Simulation summary

PBEsol+D3(BJ) predicts that tetragonal Ga2AlP2Sb in I-4m2 has a theoretical VBM–CBM gap of 0.58 eV.
HSE03 predicts that tetragonal InGaAl2N4 in I-42m (-2.4% isotropic strain within the (001) plane) has a theoretical VBM–CBM gap of 2.98 eV.
HISS gives Ba3B2Ti3O12 in P-62m (+1.6% biaxial strain in the (0001) plane) a theoretical VBM–CBM gap of 4.50 eV.
LDA predicts that trigonal Zr2CN4 in P-3m1 has a theoretical VBM–CBM gap of 2.05 eV.
r2SCAN+SOC gives orthorhombic NbPd2 in Immm (external pressure of 6 GPa) a theoretical VBM–CBM gap of 0.00 eV.
r2SCAN-L predicts that tetragonal BaMgIn3 in I-4m2 (+0.5% isotropic strain within the (001) plane) has a theoretical VBM–CBM gap of 0.00 eV.
evGW@r2SCAN gives tetragonal InGa2Sb3 in I-4m2 a theoretical VBM–CBM gap of 0.66 eV.
HSEsol predicts that monoclinic Ca2HfTaSb4 in P2/m has a theoretical VBM–CBM gap of 0.00 eV.
Experiment gives MgSe (zinc blende, F-43m) a band gap of 4.05 eV (300 K). DD-RSH-CAM predicts that MgSe in R3m has a theoretical VBM–CBM gap of 4.30 eV.
TASK predicts that trigonal CrCdGaF6 in P312 has a theoretical VBM–CBM gap of 2.83 eV.
HSE06 predicts that Mg2Zn3CdS2Se4 in P1 has a theoretical VBM–CBM gap of 2.85 eV.
HSE06 gives 2H-barium nickel trioxide in P63/mmc a theoretical VBM–CBM gap of 3.25 eV.
HISS predicts that rhombohedral SrSb2HfO6 in R3 (remark: doubtful) has a theoretical VBM–CBM gap of 5.17 eV.
In the lab, unstrained HgTe (zincblende, F-43m) shows a band gap of 0.0 eV (298 K, zero-gap, direct). DD-r2SCANH gives cinnabar-type mercury(II) telluride (-2% isotropic strain within the (11-20) plane) a theoretical VBM–CBM gap of 1.13 eV.
r2SCAN predicts that trigonal GaAlAs2 in P3m1 (+0.5% isotropic strain within the (0001) plane) has a theoretical VBM–CBM gap of 1.13 eV.
HSE06 predicts that orthorhombic ZnCdHg2SeTe3 in Pmm2 has a theoretical VBM–CBM gap of 0.58 eV.
PBEsol predicts that monoclinic AlGaV2O8 in C2/m has a theoretical VBM–CBM gap of 3.12 eV.
r2SCAN0 predicts that rhombohedral CdInAsS in R3m (in the CdInPS lattice) has a theoretical VBM–CBM gap of 2.05 eV.
PBEsol predicts that rhombohedral VFeF6 in R-3 (+2% isotropic strain within the (0001) plane) has a theoretical VBM–CBM gap of 0.00 eV.
HSE06 predicts that tetragonal ScRhGa5 in P4/mmm has a theoretical VBM–CBM gap of 0.00 eV.
Experimentally, SrZn2Ge2 (I4/mmm) has a band gap of 0 eV (metallic, no gap). SG4 predicts that trigonal SrZn2Ge2 in P-3m1 has a theoretical VBM–CBM gap of 0.00 eV.
HSE06 predicts that orthorhombic TiAgZnIn in Cmm2 has a theoretical VBM–CBM gap of 0.00 eV.
HSE06 gives trigonal LiLuSeTe in P3m1 a theoretical VBM–CBM gap of 2.49 eV.
HSE06 gives monoclinic MgSc2In in C2/m a theoretical VBM–CBM gap of 0.00 eV.
HSE06 gives orthorhombic CsRbAgSb in Ama2 (+3% biaxial strain parallel to (001), zero out-of-plane strain) a theoretical VBM–CBM gap of 1.55 eV.
r2SCAN gives orthorhombic Zn2HgTe3 in I212121 (remark: doubtful: the gap is so narrow that the bands may be crossed or inverted) a theoretical VBM–CBM gap of 0.08 eV.
r2SCAN+D3(BJ)-ATM predicts that monoclinic KGeTaO5 in C2/c has a theoretical VBM–CBM gap of 3.89 eV.
HSE06 predicts that monoclinic InGa3P2Sb2 in Pm has a theoretical VBM–CBM gap of 0.00 eV.
HSE06 predicts that rhombohedral LuAlB2O6 in R-3 has a theoretical VBM–CBM gap of 7.76 eV.
LDA gives RhPS in P213 a theoretical VBM–CBM gap of 1.49 eV.
PBEsol predicts that trigonal Ga3BN2P2 in P3m1 has a theoretical VBM–CBM gap of 0.00 eV.
HSE06 predicts that Cs4ClBr3 in Pm-3m (on the lattice of Fr4ClBr3) has a theoretical VBM–CBM gap of 5.40 eV.